First-principles data

- Cr<sub>3</sub>Co in Pm-3n: DFT (PBEsol) volume 11 Å³ per atom
- RhAs in P63/mmc: DFT (PBEsol) volume 16 Å³ per atom [measured: RhAs (Pnma): volume = 15.09 Å³/atom (diffraction)]
- Ta<sub>2</sub>Co<sub>2</sub>Ag in P4/mbm: DFT (PBEsol) volume 14 Å³ per atom
- CaZrO<sub>3</sub> in P4/mbm: DFT (LDA) volume 13 Å³ per atom [measured: CaZrO3 (Pm-3m): volume = 12.99 Å³/atom (diffraction)]
- Fe3CoNi12 in P4/mmm: DFT (r2SCAN) volume 11 Å³ per atom
- WC-type MoC, -0.75% biaxial strain in the (0001) plane: DFT (LDA) volume 10 Å³ per atom
- CsCl-type SrTe, at 3 GPa: PET-MAD-S 1.6 (machine-learned potential) volume 31 Å³ per atom
- Ir<sub>7</sub>Sn in Fm-3m: DFT (LDA) volume 14 Å³ per atom
- AsFCl2 in Cm, at 2 GPa: PET-MAD-S 1.6+D3(BJ) (machine-learned potential) (remark: doubtful: it relaxed to a cell whose proportions differ from the given one's by over 8%) volume 22 Å³ per atom
- TiAl<sub>4</sub> in I4/m: DFT (LDA) volume 15 Å³ per atom
- Co3Al4 in I4/mmm: SevenNet-l3i5 (machine-learned potential) volume 12 Å³ per atom
- GdNbO<sub>4</sub> in C2/c, +2% uniaxial strain along [010]: DFT (r2SCAN) volume 13 Å³ per atom
- SiS2 in P42/nmc: HSE06+D3(BJ) volume 20 Å³ per atom [measured: SiS2 (I-42d): volume = 21.34 Å³/atom (diffraction)]
- USn in R-3m: DFT (r2SCAN) volume 24 Å³ per atom
- β-Li<sub>3</sub>PO<sub>4</sub>, -3% uniaxial strain along [100]: mBEEF (remark: doubtful: the cell isn't fully relaxed) volume 9 Å³ per atom [measured: unstrained Li3PO4 (Pmn21): volume = 9.72 Å³/atom (diffraction)]
- wurtzite-stannite Cu<sub>2</sub>HgGeS<sub>4</sub>: MACE-MPA-0 (machine-learned potential) volume 21 Å³ per atom [measured: Cu2HgGeS4 (I-42m): volume = 19.84 Å³/atom (diffraction)]
- Hg<sub>2</sub>ZnTe<sub>3</sub> in I4/mmm: HSEsol volume 26 Å³ per atom
- Mn<sub>5</sub>B<sub>2</sub> in C2/c: DFT (r2SCAN) (remark: doubtful) volume 11 Å³ per atom
- Hf<sub>2</sub>ZrTiN<sub>4</sub> in C2/m, -1% uniaxial strain along [100]: MACE-MPA-0 (machine-learned potential) volume 11 Å³ per atom
- C40 VSi<sub>2</sub>, +0.5% biaxial strain in the (11-20) plane: DFT (PBEsol) volume 13 Å³ per atom [measured: unstrained VSi2 (P6422): volume = 12.82 Å³/atom (diffraction)]
- wurtzite CuH, -2.4% biaxial strain in the (0001) plane: DFT (PBEsol) volume 8 Å³ per atom [measured: unstrained CuH (P63mc): volume = 8.36 Å³/atom (diffraction)]
- GaB7N8 in Imm2: rev-vdW-DF2 volume 10 Å³ per atom
- Ga2SSeTe in Cm: DFT (PBEsol) volume 26 Å³ per atom
- layered LiCrO<sub>2</sub>, +1.6% uniaxial strain along [0001]: PBEsol+U (remark: not the ground state) volume 9 Å³ per atom [measured: unstrained LiCrO2 (R-3m): volume = 8.76 Å³/atom (diffraction)]
- In<sub>3</sub>PAsSb in P3m1: DFT (PBEsol) volume 29 Å³ per atom
- Cd<sub>2</sub>InVAs<sub>4</sub> in I-4: HSE03 volume 26 Å³ per atom
- NbW<sub>5</sub>Mo in Fmm2, +1.5% biaxial strain in the (001) plane: hybrid DFT (HSE06) volume 16 Å³ per atom
- EuCo<sub>2</sub>Sb<sub>2</sub> in I4/mmm: DFT (PBEsol) volume 20 Å³ per atom
- Pb<sub>4</sub>CdSe<sub>2</sub>Te<sub>3</sub> in I4mm: hybrid DFT (HSE06) volume 31 Å³ per atom
- cubic K<sub>2</sub>TeBr<sub>6</sub>, -3% uniaxial strain along [001]: DFT (r2SCAN) volume 34 Å³ per atom [measured: unstrained K2TeBr6 (Fm-3m): volume = 34.47 Å³/atom (diffraction)]
- Sn<sub>2</sub>ZnS<sub>2</sub>Se in Cmc2<sub>1</sub>: DFT (r2SCAN) volume 28 Å³ per atom
- Ca<sub>2</sub>IrO<sub>4</sub> in Cmce, at 8 GPa: MACE-MPA-0 (machine-learned potential) volume 12 Å³ per atom [measured: Ca2IrO4 (P-62m) at ambient pressure: volume = 11.70 Å³/atom (diffraction)]